Computed values

Task: estimate the r2SCAN meta-GGA result for NbRuSi (P-6m2).
Answer: formation energy -0.6 eV per atom

Task: estimate the r2SCAN meta-GGA result for ZrHf$_2$B$_6$ (P6/mmm).
Answer: formation energy -1.1 eV per atom

Q: What does r2SCAN+rVV10 give for MgInAlO$_4$ (R3m)?
A: The formation energy is -2.8 eV per atom.

Task: estimate the r2SCAN+rVV10 result for BaZnGa$_2$Al (I-4m2).
Answer: formation energy -0.4 eV per atom

Task: estimate the DFT-LDA result for CuAuZnPbSe4 (I-4) (remark: doubtful: it includes the strain energy of another functional's geometry).
Answer: formation energy -0.2 eV per atom

Task: estimate the r2SCAN meta-GGA result for BaSrCu$_4$O$_6$ (C2/m).
Answer: formation energy -1.5 eV per atom

Q: What does r2SCAN meta-GGA give for La6Zn4AlSi (I4/mmm)?
A: The formation energy is -0.4 eV per atom.

Q: What does DFT (PBEsol) give for Y$_3$AuAg$_2$ (P-3m1)?
A: The formation energy is -0.5 eV per atom.

Q: What does DFT (PBEsol) give for Zr2Pt2S2Te5Se (Cm)?
A: The formation energy is -0.7 eV per atom.

Task: estimate the rVV10 result for Pb$_2$ZnO$_2$Br$_2$ (C2/m).
Answer: formation energy -1.4 eV per atom

Task: estimate the MACE-MPA-0 (machine-learned potential) result for In$_3$AlN$_3$Sb (R3m).
Answer: formation energy -0.1 eV per atom

Q: What does HSE06 hybrid DFT give for Pb2GeSSe2 (I4mm)?
A: The formation energy is -0.4 eV per atom.

Q: What does DFT (PBEsol) give for Ca$_2$PtIn (P4/mmm)?
A: The formation energy is -0.6 eV per atom.

Task: estimate the SevenNet-0 (machine-learned potential) result for Ga$_5$P$_4$Sb (R3m).
Answer: formation energy -0.3 eV per atom

Task: estimate the DFT (PBEsol) result for CaAgGaAl$_2$ (I4mm).
Answer: formation energy -0.4 eV per atom

Q: What does HSE06 hybrid DFT give for yttrium orthotantalate (YTaO$_4$) (Cmc2$_1$)?
A: The formation energy is -3.4 eV per atom.
Experiment gives YTaO4 (M' monoclinic, P2/c) a formation enthalpy of -2067 kJ/mol, or -3.571 eV/atom (powder, 298 K, oxide melt solution calorimetry with literature oxide enthalpies).